{"formula": "orthorhombic NdRhCuGe2(1 3 1)", "sg": "No. 67", "xc": "RPBE", "carbon adsorption energy calculated with the RPBE functional [eV]": 3.16, "energy of adsorption of CH3 (GGA-RPBE) [eV]": 0.90, "E_ads(C) − E_ads(CH3) (RPBE) [eV]": 2.26}
{"formula": "rhombohedral Cs2Pd3Hg4Tl(0001)", "sg": "No. 166", "xc": "r2SCAN", "WF [eV]": 1.19}
{"formula": "C-doped GaP (10^17.5 cm⁻³) grown at 1000 °C with an anion share of 0", "xc": "r2SCAN", "base-10 logarithm of the hole concentration per cm³": 17.45, "acceptor ionization energy EA [eV]": 0.0392, "log10 concentration at the solubility limit (at./cm³)": 16.95, "μ − μ_sat [eV]": 0.154}
{"formula": "Ga3InAs4 at +2% strain", "xc": "PBEsol", "energy of formation from the binary constituents [meV/atom]": 17.3}
{"formula": "rhombohedral ordered Ga0.5Al0.5P", "sg": "No. 160", "xc": "HSE06+D3", "V/N [Å3/atom]": 19.8}
{"formula": "hexagonal Rh6PbGe3Sb", "sg": "No. 187", "xc": "r2SCAN", "net magnetic moment μ [μB per atom]": 0.00}
{"formula": "monoclinic CsNO2(1 0 1)", "sg": "No. 14", "xc": "r2SCAN+rVV10", "E_surf [J/m^2]": 0.26}
{"formula": "rhombohedral Cs2ZrB6O12", "sg": "No. 148", "xc": "r2SCAN+rVV10", "formation energy [eV atom⁻¹]": -2.78}
{"formula": "MoS2–WS2 alloy (30% WS2) doped with Nb to 10^20.7 cm⁻³, grown at 1100 °C, anion share 0.75 and a hydrogen partial pressure of 10^−4 bar, with a post-growth anneal at 675 °C", "xc": "HSE06 defect energies with mass action", "remark": "hydrogen from H2 or its compound with the anion, whichever gives it the lower chemical potential", "base-10 logarithm of the hole concentration per cm³": 20.70, "μ − μ_sat [eV]": 0.0624}
{"formula": "Si: silicon with 1 As, 2 N and 1 H added, in charge state +1, structure 448ba8", "xc": "PBEsol", "E − E_start [eV]": -0.42}
{"formula": "Lu3Ir", "sg": "Pnma", "xc": "r2SCAN", "net magnetic moment μ [μB per atom]": 0.00}
{"formula": "B1 LaP", "xc": "PBE", "V/N [Å3/atom]": 27.7, "measured": "volume 27.18 Å³/atom (diffraction)"}
{"formula": "orthorhombic ordered In0.25Ga0.75N", "sg": "No. 31", "xc": "HSE06", "computed direct gap Eg^dir [eV]": 2.35, "measured": "In0.25Ga0.75N (alloy, wurtzite, P63mc): band gap 2.71 eV (film, spectroscopic ellipsometry)"}
{"formula": "monoclinic CsCu4TeSe2", "sg": "No. 11", "xc": "r2SCAN", "formation energy [eV atom⁻¹]": -0.42}
{"formula": "monoclinic LaGaBr4Cl2", "sg": "No. 3", "xc": "HSE06", "net magnetic moment μ [μB per atom]": 0.00}
{"formula": "monoclinic ScNi3Ru3P4(1 0 0)", "sg": "No. 6", "xc": "PET-MAD (on structures that it relaxed, not DFT)", "dissociative adsorption barrier of gas-phase CO (MLIP, on MLIP-relaxed structures) [eV]": 1.35, "ΔE‡(CO* dissociation, MLIP//MLIP) [eV]": 3.33}
{"formula": "tetragonal Ti5SbTe2(1 1 2)", "sg": "No. 140", "xc": "r2SCAN", "E_surf [J/m^2]": 0.81}
{"formula": "trigonal Zr2HgBiN(0001)", "sg": "No. 164", "xc": "r2SCAN", "WF [eV]": 4.02}
{"formula": "cubic NiGa2", "sg": "No. 225", "case": "H_i", "xc": "r2SCAN", "Eb of one added H atom [eV]": -0.70, "volume change on inserting one H atom [Å3]": 2.5, "change in the cell's net magnetic moment due to a single hydrogen interstitial [Bohr magnetons]": 0.00}
{"formula": "beta-PbO2", "sg": "No. 136", "xc": "HSE06+D3", "computed direct gap Eg^dir [eV]": 0.49, "ρ_calc [g/cc]": 9.76, "energy relative to competing phases [meV/atom]": -31, "measured": "density 9640 kg/m³ (298 K)"}
{"formula": "orthorhombic Mg2ZnO3(1 3 0)", "sg": "No. 71", "xc": "r2SCAN", "ionization potential [eV]": 5.03}
{"formula": "rhombohedral Sn4As3(0001)", "sg": "No. 166", "xc": "r2SCAN+rVV10", "WF [eV]": 4.64}
{"formula": "orthorhombic LiTiO(PO4)", "sg": "No. 33", "xc": "r2SCAN", "ρ_calc [g/cc]": 2.61, "energy relative to competing phases [meV/atom]": 60, "cohesive energy of the solid [eV atom⁻¹]": 5.76}
{"formula": "tetragonal K2PdH4(1 0 1)", "sg": "No. 139", "xc": "r2SCAN+rVV10", "E_surf [J/m^2]": 0.22}